First-principles data

With r2SCAN+SOC, we obtain for the (110) surface of RuSn (Pm-3m) (4.5 Å film) a surface energy per unit area of 1.29 J/m^2.
Calculations on Sr3IrO6 (#14) with optB88-vdW (remark: not the ground state) yield a largest on-site spin moment of 1.476 μB.
With hybrid DFT (HSE06), we obtain for MnGe(10-11) surface (#191) (10.8 Å thick film) a theoretical bandgap energy of 0.00 eV. As measured, bulk MnGe (P213) has a band gap of 0 eV (a metal, no gap).
With LAK, we obtain for a neutral Pt-on-Si antisite (8-fold site) in Mg2Pt4AlSi3 (P-4m2) (40-atom cell) a near-Fermi-level density of states (DOS, window half-width ≈ 0.4 eV) of 0.321 states/eV per atom.
With hybrid DFT (HSE06), we obtain for SrMg2Ti2O7 (#8) a theoretical bandgap energy of 2.55 eV.
With DFT (PBEsol), we obtain for Ga4As2PBi (#111) a heat of formation of -0.18 eV per atom.
Calculations on the (100) surface of LaPtAuSi2 (P4/nmm) (6.5 Å film) with DFT (PBEsol) yield a surface energy per unit area of 1.48 J/m^2.
Calculations on the (010) surface of GdTaO4 (P2/c) (16.4 Å film) with hybrid DFT (HSE06) (remark: doubtful: the k-points may have missed a band edge, or a crossing of bands) yield an electron affinity χ of 2.79 eV.
With DFT (r2SCAN), we obtain for a freestanding sheet of SnO2 (#164) (2 layers thick) a me* of 0.31 m₀.
Calculations on NiC4N6 (#136) with PBEsol+SOC yield a largest on-site spin moment of 1.541 μB and a largest absolute orbital contribution to an atom's magnetic moment of 0.135 μB. Measurements on NiC4N6 (Pnnm) find an ordered moment of 2.21 μB (for Ni, neutron powder diffraction).
With DFT (r2SCAN), we obtain for NbV5Ni2 (#115) a compression modulus of 208 GPa.
Calculations on SrAg2Al2(100) surface (#139) (6.5 Å thick film) with DFT (r2SCAN) yield an E_vac − EF of 3.38 eV.